Calculated properties

crystal	space group	system	theory	result	measured
Na5Mn24O48	#83	-	r2SCAN+U	density ρ 4.40 g/cm³; decomposition energy ΔEd (compound minus competing phases) 10 meV/atom; D(EF) 0.27 per eV per atom	-
Cs8Fe2O3Se4	#164	-	r2SCAN+rVV10	magnetic moment per atom 0.00 μ_B/atom	-
MgMnF4	#36	-	GGA-PBE	V/N 13.4 Å3/atom	-
CaMnPF	#129	transition: Néel	PBE linear response	linear-response Curie–Weiss temperature ΘCW -4011 K	-
BeGeN2	#33	-	r2SCAN, for one domain at 0 K	abs(d33) 0.7 pC/N	-
Ca2Mn3O8	#166	-	r2SCAN+rVV10	calculated minimum vertical gap between the valence and conduction bands 2.09 eV	-
Th3O4S2	P4/nmm	-	r2SCAN+rVV10	V/N 16.6 Å3/atom	-
PtSiS	Pc	-	r2SCAN meta-GGA	E_f -0.81 eV per atom	-
Zr6InPb	#225	-	r2SCAN meta-GGA	magnetic moment per atom 0.00 μ_B/atom	-
MnVO3F3	R3	-	r2SCAN+U	largest site-resolved magnetic moment 2.51 Bohr magnetons; net magnetization 0.40 T; min(E_non-FM) − EFM 1 meV per magnetic atom	-
Ca3Rh8B6	#69	-	r2SCAN meta-GGA	V/N 13.4 Å3/atom	volume 13.37 Å³/atom (diffraction)
BaSrPb	#62	-	r2SCAN+rVV10	magnetic moment per atom 0.00 μ_B/atom	-
Li2ZnO2	P21/c	-	r2SCAN meta-GGA	decomposition energy ΔEd (compound minus competing phases) 44 meV/atom	-
IrVO4	#113	-	GGA-PBE	V/N 10.4 Å3/atom	-
Na3BO3	#176	-	r2SCAN meta-GGA	density ρ 2.53 g/cm³; decomposition energy ΔEd (compound minus competing phases) 31 meV/atom	-
Ir3PtSi4	#6	-	r2SCAN meta-GGA	K0 220 GPa	-